{"compound": "HfMoRhZr", "space_group": "#99", "method": "SevenNet-0 (machine-learned potential)", "bulk modulus B0 [GPa]": 171}
{"compound": "Ba3CaTe4", "space_group": "#65", "method": "PBEsol", "bulk modulus B0 [GPa]": 34}
{"compound": "CaCdAg4", "space_group": "F-43m", "method": "MACE-MPA-0 (machine-learned potential)", "bulk modulus B0 [GPa]": 58}
{"compound": "Ga5P4Sb", "space_group": "Cm", "method": "GFN1-xTB (tight binding)", "bulk modulus B0 [GPa]": 66}
{"compound": "IrTa7", "space_group": "#139", "method": "HSE03", "bulk modulus B0 [GPa]": 228}
{"compound": "C2MoTa", "space_group": "#194", "method": "PBEsol", "bulk modulus B0 [GPa]": 342}
{"compound": "MnNi5P", "space_group": "#123", "method": "PET-OMat-S (machine-learned potential)", "bulk modulus B0 [GPa]": 179}
{"compound": "GaIn4N5", "space_group": "#82", "method": "PET-OMat-S (machine-learned potential)", "bulk modulus B0 [GPa]": 127}
{"compound": "AgGaTi", "space_group": "#38", "method": "PET-OMat-S (machine-learned potential)", "bulk modulus B0 [GPa]": 107}
{"compound": "Co5Ni2Pt", "space_group": "#139", "method": "PBEsol", "bulk modulus B0 [GPa]": 239}
{"compound": "GaNi8", "space_group": "#139", "method": "PET-OMat-S (machine-learned potential)", "bulk modulus B0 [GPa]": 195}
{"compound": "CuMo3", "space_group": "#65", "method": "PET-OMAD-S (machine-learned potential)", "bulk modulus B0 [GPa]": 231}
{"compound": "hexagonal B2Ti", "method": "r2SCAN", "bulk modulus B0 [GPa]": 260, "measured": "bulk modulus 247.5 GPa"}
{"compound": "Ga3PBi2", "space_group": "P3m1", "method": "PBEsol", "bulk modulus B0 [GPa]": 49}
{"compound": "CaCl3In", "space_group": "#63", "method": "MACE-MPA-0 (machine-learned potential)", "bulk modulus B0 [GPa]": 16}
{"compound": "Hf2Ti3MoN6", "space_group": "P-3m1", "method": "PBEsol", "bulk modulus B0 [GPa]": 295}